Simulation summary

## BaSm2Ti4O12 in Pm
PBEsol results
remark: of the electrons alone, at long wavelengths
refractive index: 2.47
birefringence: 0.0710

## Bi4Ge3O12 in I-43d
B3LYP results
remark: of the electrons alone, at long wavelengths
refractive index: 1.96
birefringence: 0.000
measured: refractive index = 2.15 (mean index)

## orthorhombic perovskite LaGaO3
PBE+D3 results
remark: of the electrons alone, at long wavelengths
refractive index: 2.24
birefringence: 0.0318

## rocksalt CoO, on the r2SCAN+U structure
r2SCAN+U with independent particles and HSE06's gap, at long wavelengths results
refractive index: 2.15
birefringence: 0.0205
measured: refractive index = 2.33 (B1, at 589 nm)

## brucite (Mg(OH)2)
r2SCANh results
remark: of the electrons alone, at long wavelengths
refractive index: 1.57
birefringence: 0.00928
measured: refractive index = 1.581 (brucite, at 589 nm), size of the birefringence = 0.02 (brucite, at 589 nm, uniaxial positive)

## Ba2ZnWO6 in Fm-3m
PBE0 results
remark: of the electrons alone, at long wavelengths
refractive index: 2.07
birefringence: 0.000

## BiMg2VO6 in Pnma
r2SCANh results
remark: of the electrons alone, at long wavelengths
refractive index: 1.91
birefringence: 0.139

## rocksalt NaI, on the r2SCAN+rVV10 structure
HSE06 results
remark: on the structure from r²SCAN+rVV10, of the electrons alone, at long wavelengths
refractive index: 1.79
birefringence: 0.000
measured: refractive index = 1.85 (emission peak 415 nm)

## α-CuN3, on the r2SCAN structure
r2SCAN with independent particles and r2SCAN's gap results
remark: at long wavelengths
refractive index: 2.54
birefringence: 1.24

## chalcopyrite-type ZnGeP2
HSE06+D3 results
remark: of the electrons alone, at long wavelengths
refractive index: 3.09
birefringence: 0.0287
measured: refractive index = 3.1 (chalcopyrite, mid-infrared), size of the birefringence = 0.04 (chalcopyrite, approximate)

## wurtzite ZnS in P6_3mc
r2SCAN0 results
remark: of the electrons alone, at long wavelengths
refractive index: 2.21
birefringence: 0.0208
measured: ZnS (phase not stated): refractive index = 2.36 (Ag-activated scintillator); ZnS (wurtzite, P63mc): size of the birefringence = 0.004 (single crystal, at 1400 nm)

## ZrTe3O8 in Ia-3
HSE06+D3 results
remark: of the electrons alone, at long wavelengths
refractive index: 2.05
birefringence: 0.000

## CaNb2O6 in Pbcn, on the r2SCAN structure
PBEsol results
remark: on the structure from r²SCAN, of the electrons alone, at long wavelengths
refractive index: 2.18
birefringence: 0.135
measured: refractive index = 2.08 (fersmite, at 589 nm, middle principal value, natural mineral, about 6 wt% rare-earth oxides and 2 wt% TiO2)

## LiMgVO4 in Cmcm
B3LYP results
remark: of the electrons alone, at long wavelengths
refractive index: 1.80
birefringence: 0.0221

## orthorhombic Sb2Se3 in Pnma, on the r2SCAN+rVV10 structure
r2SCAN+rVV10 with independent particles and r2SCAN+rVV10's gap results
remark: at long wavelengths
refractive index: 4.08
birefringence: 0.753
measured: refractive index = 4.05 (at 1550 nm, crystalline state, ellipsometry)

## InBr in Cmcm, on the r2SCAN+D4 structure
r2SCAN results
remark: of the electrons alone, at long wavelengths
refractive index: 2.68
birefringence: 0.324

## Mg2Si in Fm-3m
revPBE results
remark: of the electrons alone, at long wavelengths
refractive index: 3.91
birefringence: 0.000
measured: refractive index = 3.65

## 7M-Ca2Ta2O7
r2SCAN+D3 results
remark: of the electrons alone, at long wavelengths
refractive index: 2.07
birefringence: 0.0115

## spinel CdCr2S4 in Fd-3m
B3LYP results
remark: of the electrons alone, at long wavelengths
refractive index: 2.73
birefringence: 0.000
measured: refractive index = 2.97 (spinel, at 1500 nm, 298 K, ellipsometry)

## gamma-CuBr in F-43m
PBEsol results
remark: of the electrons alone, at long wavelengths
refractive index: 2.58
birefringence: 0.000
measured: refractive index = 2.12 (printed as n_e)

## rutile MnF2
PBEsol+U results
remark: of the electrons alone, at long wavelengths, on the crystal relaxed again in that, with a U of 3.9 eV on Mn
refractive index: 1.57
birefringence: 0.0333
measured: refractive index = 1.4 (single crystal, at 6000 nm), size of the birefringence = 0.029 (at 632 nm)

## double perovskite Ca2InNbO6, on the r2SCAN+rVV10 structure
r2SCAN results
remark: of the electrons alone, at long wavelengths
refractive index: 2.09
birefringence: 0.0281

## Be2(BO3)(OH) in Pbca
HSEsol results
remark: of the electrons alone, at long wavelengths
refractive index: 1.59
birefringence: 0.0738
measured: refractive index = 1.59 (hambergite, at 589 nm, mean refractive index), size of the birefringence = 0.072 (hambergite, single crystal, at 589 nm, natural mineral)

## Dy3Ga5O12 garnet
BLYP results
remark: of the electrons alone, at long wavelengths
refractive index: 2.04
birefringence: 0.000